Simulation summary

According to PBEsol, the (001) surface of Co3Al4 in C2/m (13.5 Å film) has an average nearest-neighbour interatomic distance of 2.364 Å, a z_max − z_min of the slab's atomic positions of 11.90 Å and a minimum atomic pair distance r_min of 2.329 Å.

At the PBEsol level, a neutral Co vacancy in HfCo4Al8 in C2/m (26-atom cell, from the pure elements) shows a defect formation energy of 1.93 eV.

According to PBE, a neutral Cu antisite on the Pt site in L11 PtCu in R-3m (32-atom simulation cell) has an average outward movement of the atoms coordinating the defect site of -0.025 Å and a maximum host-atom displacement of 0.027 Å.

At the LDA level, AuZr2 in I4/mmm shows a cell volume per atom of 20.1 Å³/atom. Measurements on it find a volume of 20.52 Å³/atom (diffraction).

At the PET-MAD-S 1.6 (machine-learned potential) level, a substitutional Ta impurity at the W site in ordered W0.25Mo0.75C in Imm2 (1 of 4 replaced) shows a substitutional energy of -0.48 eV.

At the PBEsol level, cubic perovskite SrZrO3 shows an a-axis length of 4.134 Å, a density of 5.333 g/cm3, an average nearest-neighbour interatomic distance of 2.238 Å and an average distance between Zr and its 6 nearest neighbours of 2.067 Å. When it is measured, a = 4.154 Å (cubic perovskite, high-temperature phase, stable above 1360 K) and the density is 5.48 g/cm³ (cubic perovskite, pycnometry).

At the PBE level, a neutral vacant N site (next to 2 Nb and 4 Ti) in Ti4NbN5 in C2/m (30-atom supercell, elemental reference states) shows a defect formation energy of 2.15 eV.

At the PBE level, the wurtzite GaAs (10-10) surface in P63mc (10.4 Å slab) (remark: doubtful: it includes the strain energy of another functional's geometry) shows an E_surf of 0.48 J/m2. Experimentally, GaAs (F-43m) has a surface energy of 0.73 J/m² (single crystal, (110) face, indentation bend fracture).

According to LDA, SiGe7 in Cm has a density of electronic states g(E) within roughly 0.4 eV on either side of the Fermi level of 0.072 states/eV per atom.

At the HSE06 level, the wurtzite HgS (10-10) surface (14.4 Å slab) shows a calculated energy band gap of 0.95 eV. In the lab, bulk HgS (α (cinnabar, hexagonal), P3121) shows a band gap of 2.0 eV.

At the LDA level, the NiCu (0 0 1) surface in C2/m (8.4 Å slab) shows a density of electronic states g(E) within roughly 0.2 eV on either side of the Fermi level of 1.222 states/eV per atom.

According to HSE06@PBE, the (110) surface of rock-salt SrSe in Fm-3m (6.6 Å film) has a valence band maximum below the vacuum level of 4.35 eV.